Computed values

Crystal	Symmetry	Case	Functional	Remark	Result	experiment
Ta2Nb2TiWN6	#174	-	PET-OMat-S (machine-learned potential)	without LO-TO splitting	highest zone-center phonon 663 cm⁻¹	-
LaScTa2O8	#8	-0.75% (001) biaxial strain	GGA-PBEsol	-	calculated band gap 3.48 eV	-
Cu	Fm-3m	-	PW91	-	density of states within about 0.2 eV of the Fermi level 0.296 states/eV per atom; mean Fermi velocity 10.99 10⁵ m/s	-
Bi2RuFeO6	#146	uniaxial strain ε = -1.5% along [0001]	SevenNet-l3i5 (machine-learned potential)	-	volume 12.7 Å³ per atom	-
TiPt2NiSi4	#6	-	PET-OMat-S (machine-learned potential)	-	shear modulus (Hill average) 50.39 GPa; Young's modulus (Hill average) 136.0 GPa	-
YFeTe3	Pm-3m	-	DFT-LDA	-	density of states within about 0.2 eV of the Fermi level 1.391 states/eV per atom; spin polarisation near the Fermi level -53.01 %; largest spin moment on one atom 1.344 μB	-
B2NP	#156	-	PET-OMAD-S (machine-learned potential)	-	shear modulus (Hill average) 161.4 GPa; Young's modulus (Hill average) 386.9 GPa; elastic constant C11 378.6 GPa; elastic constant C12 83.33 GPa; elastic constant C13 108.9 GPa; elastic constant C33 618.4 GPa	-
K4NaAgCl6	#65	-	GGA-PBE	-	calculated smallest direct gap 3.515 eV	-
ordered ZnSe0.5Te0.5	#6	-2.25% (001) biaxial strain	GGA-PBEsol	-	hole mass (harmonic mean over directions) 0.203 m_e; energy relative to the unstrained cell 10.30 meV/atom; mean in-plane stress, positive in tension -2.823 GPa	-
1T-vanadium ditelluride	-	-	PBE+D3(BJ)	-	formation energy -0.29 eV per atom	-
silver chromite	#12	biaxially strained by -3% in the (100) plane, cell otherwise fixed	optB88-vdW	-	largest spin moment on one atom 2.520 μB	-
Ga2NP	#166	in the Al2NP lattice	DFT-LDA	-	density of states within about 0.2 eV of the Fermi level 0.247 states/eV per atom; mean Fermi velocity 9.336 10⁵ m/s	-
ordered AlAs0.5Sb0.5	#160	+1% (11-20) biaxial strain	HSE06@PBE	-	calculated smallest direct gap 0.832 eV	-
Cs3KRb2Cl3Br3	#35	biaxially strained by +3.6% in the (010) plane, cell otherwise fixed	r²SCAN	-	calculated smallest direct gap 4.612 eV	-
InGa4AlN6	#8	uniaxial strain ε = +2% along [100]	HSE06@PBE	-	calculated smallest direct gap 2.807 eV	-
V6NiSi	Pm-3	-	GGA-PBE	-	volume 12.9 Å³ per atom	-
ordered W0.5Mo0.5O3	#74	under +5.4% shear between [010] and [001]	PET-OMAD-S (machine-learned potential)	-	energy relative to the unstrained cell 6.456 meV/atom; shear stress 2.742 GPa	-
platinum diselenide	-	two-dimensional (2D) nanosheet, +1% in-plane uniaxial strain perpendicular to the shortest lattice vector	PBEsol+SOC	-	lowest optical phonon at the zone centre (negative if imaginary) 175.6 cm⁻¹	-
TlSe-type TlInS2	I4/mcm	-	DFT-LDA	-	calculated smallest direct gap 0.492 eV	TlInS2 (monoclinic layered, C2/c): smallest direct gap 2.28 eV (300 K, optical measurements)
schuetteite (Hg3SO6)	#152	biaxially strained by +2.4% in the (0001) plane, cell otherwise fixed	HSE06@PBE	-	calculated band gap 1.79 eV	-
ZrCd	#129	-	DFT-LDA	doubtful: it includes the strain energy of another functional's geometry	formation energy -0.12 eV per atom	-
zirconium nitride	#225	in the TiN lattice	r²SCAN	-	elastic constant C44 130.1 GPa; Poisson's ratio (Hill average) 0.327; longitudinal speed of sound in a polycrystal 10.38 km/s; transverse speed of sound in a polycrystal 5.261 km/s; elastic Debye temperature 828.4 K	unstrained ZrN (B1, Fm-3m): Debye temperature 515 K (calorimetric, computed per mole of metal atoms only, low-temperature specific heat)
ordered Ge1.5Si1.5N4	#5	uniaxial strain ε = -1% along [100]	GGA-PBE	-	longest distance from Ge to its first shell of neighbours 1.881 Å; mean transverse strain 0.248 %	-
TiMoC	I-4m2	-	GGA-PBE	-	density of states within about 0.2 eV of the Fermi level 0.594 states/eV per atom	-